Computed values

PET-OMat-S (machine-learned potential) predicts that tetragonal Hf-Ti-Ag compound HfTiAg3 in P4mm, No. 99 has a volume of 18 Å³ per atom.
DFT (PBEsol) gives monoclinic PdSi2 (palladium silicide) in C2/m, No. 12 an elastic Debye temperature of 415.1 K.
DFT (PBEsol) gives NaZnCoH6 in P312 an elastic constant C33 of 41.01 GPa, an elastic constant C44 of 9.64 GPa, a Poisson's ratio (Hill average) of 0.306, a longitudinal speed of sound in a polycrystal of 4.651 km/s, a transverse speed of sound in a polycrystal of 2.457 km/s and an elastic Debye temperature of 393.0 K.
r2SCAN meta-GGA gives rhombohedral Zr-Ta-V compound Zr3TaV8 in R3m, No. 160 a density of states within about 0.4 eV of the Fermi level of 1.671 states/eV per atom.
DFT-LDA gives Cd4GeSiO8 in P2/m (+1.6% biaxial strain in the (010) plane) a hole mass (harmonic mean over directions) of 1.748 m_e.
HSE06 hybrid DFT predicts that hexagonal Sc-Ta-Zn compound ScTaZn4 in P6_3mc, No. 186 has a volume of 16 Å³ per atom.
r2SCAN meta-GGA predicts that TiIrCuIn in F-43m has a bulk modulus of 177 GPa.
MGGAC gives hexagonal FeN3O3Br in P6_3mc, No. 186 (2 GPa) (remark: doubtful) a hole mass (harmonic mean over directions) of 3.057 m_e.
PET-OMat-S (machine-learned potential) gives In5AgSeS7 in R3m a lowest optical phonon at the zone centre (negative if imaginary) of 41.33 cm⁻¹.
r2SCAN+D3(BJ) gives monoclinic Ag2PF8 in C2/m, No. 12 a calculated band gap of 0.0 eV.
PBEsol0 predicts that cubic Ti6Ga2O (titanium gallium oxide) in Fm-3m, No. 225 (remark: doubtful) has a calculated band gap of 1.1 eV.
DFT (PBEsol) gives orthorhombic V-Fe-Pd compound VFe2Pd6 in Fmmm, No. 69 (uniaxial strain ε = -3% along [001]) (remark: doubtful) a volume of 14 Å³ per atom.
r2SCAN meta-GGA gives orthorhombic Hg3BeS2Se2 in Cmm2, No. 35 a mean electron effective mass of 0.08 electron masses.
r2SCAN meta-GGA predicts that tetragonal Lu-In-Sn compound LuInSn2 in P4/nmm, No. 129 ([110]–[001] shear strain: +3%) has a density of states within about 0.2 eV of the Fermi level of 0.417 states/eV per atom, an energy relative to the unstrained cell of 1.350 meV/atom and a shear stress of 0.426 GPa.
mBEEF gives CsCl-type ScAs (remark: doubtful) a mean Fermi velocity of 3.249 10⁵ m/s.
HSE06 hybrid DFT gives Ca5Ir3S12 in P-62m (+0.8% uniaxial strain along [1-100]) a calculated band gap of 0.0 eV.
GW (G0W0@HSE06) gives monoclinic Be2Sn2P3Sb in C2, No. 5 a calculated smallest direct gap of 1.294 eV.
HSE06 hybrid DFT predicts that trigonal GePb8C3 in P3m1, No. 156 (remark: doubtful: it includes the strain energy of another functional's geometry) has a formation energy of 0.9 eV per atom.
mBEEF predicts that tetragonal Ir-Pt-Ni compound Ir2PtNi in P4/mmm, No. 123 has a density of states within about 0.2 eV of the Fermi level of 1.068 states/eV per atom and a mean Fermi velocity of 4.138 10⁵ m/s.
GAM gives fluorite-type MgH2 a volume of 9 Å³ per atom. Experimentally, MgH2 (P42/mnm) has a volume of 10.27 Å³/atom (diffraction).
PET-OMat-S (machine-learned potential) predicts that tetragonal Sc-Zr-Hg compound Sc4ZrHg in P4/mmm, No. 123 has a shear modulus (Hill average) of 26.10 GPa, a Young's modulus (Hill average) of 68.77 GPa, an elastic constant C11 of 97.87 GPa, an elastic constant C12 of 31.65 GPa, an elastic constant C13 of 56.43 GPa and an elastic constant C33 of 80.70 GPa.
r2SCAN meta-GGA gives Sr2ZnF6 in I4/mmm a calculated band gap of 5.1 eV.
rMS-RPBEl gives cubic La6LuGaO (lanthanum lutetium gallium oxide) in F-43m, No. 216 a volume of 30 Å³ per atom.
SevenNet-0 (machine-learned potential) predicts that monoclinic Ag2HgSnS3Se in Pm, No. 6 has a formation energy of -0.2 eV per atom.
vdW-DF3-opt2 predicts that wurtzite InSb ([11-20]–[0001] shear strain: +2.25%) has an energy relative to the unstrained cell of 0.825 meV/atom and a shear stress of 0.329 GPa.
HSE12 gives tetragonal NpNi2Ge2 (neptunium nickel germanide) in P4/mmm, No. 123 (uniaxial strain ε = +1.5% along [001]) (remark: doubtful: the result may owe much to the strain of another method's geometry) a density of states within about 0.4 eV of the Fermi level of 0.513 states/eV per atom.
r2SCAN meta-GGA predicts that triclinic C14H18Br2At2N2 in P-1, No. 2 (4.5 GPa) has a calculated smallest direct gap of 2.348 eV.
r2SCAN+SOC predicts that triclinic C24H56BiI9N4 in P-1, No. 2 (uniaxial strain ε = +3% along [010]) has a mean electron effective mass of 4.03 electron masses.
DD-r2SCANH gives tetragonal RbMgAs (rubidium magnesium arsenide) in P4/nmm, No. 129 (cell parameters taken from RbMgSb) a calculated smallest direct gap of 1.546 eV.
r2SCAN meta-GGA predicts that A15 V3Ga in Pm-3n, No. 223 (ferromagnetic configuration) (remark: doubtful) has a largest spin moment on one atom of 0.431 μB.
DFT-LDA predicts that trigonal Cd4Hg2S5Se in P3m1, No. 156 has a calculated band gap of 0.0 eV.
PET-OMat-S (machine-learned potential) gives tetragonal CuNi2VS4 (copper nickel vanadium sulfide) in P-42m, No. 111 a volume of 19 Å³ per atom.